Simulation summary

As measured, V3Si (Pm-3n) has a volume of 13.15 Å³/atom (diffraction). Calculations on A15 V3Si in Pm-3n with MACE-MPA-0 (machine-learned potential) yield a cell volume per atom of 12.7 Å3/atom.
With LDA, we obtain for a two-dimensional (2D) nanosheet of ordered TiSnS3.5Se0.5 a theoretical bandgap energy of 0.00 eV.
Calculations on Zr2HfLa4O12 in R-3 (uniaxially strained by +2% along [11-20]) with PET-OMat-S (machine-learned potential) yield a cell volume per atom of 14.1 Å3/atom.
With PBE, we obtain for ordered Li3OCl0.5Br0.5 in P4/mmm (uniaxially strained by +3.6% along [001]) a cell volume per atom of 12.4 Å3/atom.
With PET-OMat-S (machine-learned potential), we obtain for Cr2YKO6 in P4/mmm (remark: without LO-TO splitting) a highest phonon wavenumber at q = 0 (without LO–TO splitting) of 623 cm⁻¹.
In the lab, AuCeSb2 (P4/nmm) shows an ordered moment of 1.8 μB (for Ce, give or take 0.2, the amplitude of a sinusoidal spin-density wave, at 2 K, by neutron diffraction, on a single crystal). With PBE, we obtain for AuCeSb2 in P4/nmm a largest atomic spin magnetic moment of 0.502 Bohr magnetons.
Calculations on NbLiN2 in R-3m with PBEsol (remark: doubtful: it includes the strain energy of another functional's geometry) yield a formation energy from the elements of -1.07 eV/atom.
With PBEsol, we obtain for Cu3AgO2 in R-3m a cell volume per atom of 13.8 Å3/atom.
Calculations on CaK2H2Br2 in P4/mmm with AM05+U yield an electron effective mass m* of 0.83 m_0.
Calculations on ordered SnHf0.5Ti0.5O3 in I4mm with PBEsol yield a harmonic mean of the directional hole effective masses of 0.465 m_0.
With r2SCAN+rVV10, we obtain for ordered Sn0.5Si1.5GeC in P3m1 a density of electronic states g(E) within roughly 0.2 eV on either side of the Fermi level of 0.174 states/eV per atom.
With BLYP, we obtain for InF3 in Pm-3m (on the lattice of ScF3) an isotropic Poisson ratio (VRH) of 0.390.
With PET-MAD-S 1.6 (machine-learned potential), we obtain for W3Zr3Sb2 in R32 an elastic stiffness coefficient c44 of 78.74 GPa.
With PET-OMat-S+D3(BJ) (machine-learned potential), we obtain for HfSSe in P3m1 a min. optical phonon freq. at Γ (imag. as negative) of 99.85 cm⁻¹.
Measurements on ZnTe (F-43m) find a band gap of 2.26 eV. With PBEsol, we obtain for ZnTe a theoretical bandgap energy of 1.24 eV.
Experiment gives MnPd (Pm-3m) a volume of 15.63 Å³/atom (diffraction). With PBEsol, we obtain for B2 MnPd (remark: not the ground state) a cell volume per atom of 14.5 Å3/atom.
With PET-OMat-S (machine-learned potential), we obtain for ordered Sn0.25Si0.75 in P-4m2 ((001) plane strained biaxially by +3%) a cell volume per atom of 24.6 Å3/atom.
Experiment gives CdTi2 (I4/mmm) a volume of 18.36 Å³/atom (diffraction). Calculations on CdTi2 in I4/mmm with PBE yield a cell volume per atom of 18.4 Å3/atom.
With PBE0@PBE, we obtain for SnAl2PbO6 in I-42m a theoretical minimum direct energy gap of 3.476 eV.
Calculations on Cu5Co3Ru2 in P-6m2 (+2% biaxial (10-10) strain at constant perpendicular cell length) with PBE yield a theoretical bandgap energy of 0.00 eV.
With r2SCAN, we obtain for Cs3LuBr6 in Fm-3m (at 1.5 GPa) (remark: doubtful) a harmonic mean of the directional hole effective masses of 2.372 m_0.
Calculations on RuSi2 in Fm-3m (with the lattice vectors of NiSi2) with rSCAN yield a density of electronic states g(E) within roughly 0.2 eV on either side of the Fermi level of 0.592 states/eV per atom and a ⟨vF⟩ of 6.572 10⁵ m/s.
With PBEsol, we obtain for ordered PbSi0.5Ge1.5 in Cm a formation energy from the elements of 0.24 eV/atom.
Calculations on Pb4PtRh in Cmme (uniaxially strained by +2% along [100]) with LDA (remark: doubtful) yield a density of electronic states g(E) within roughly 0.4 eV on either side of the Fermi level of 0.533 states/eV per atom.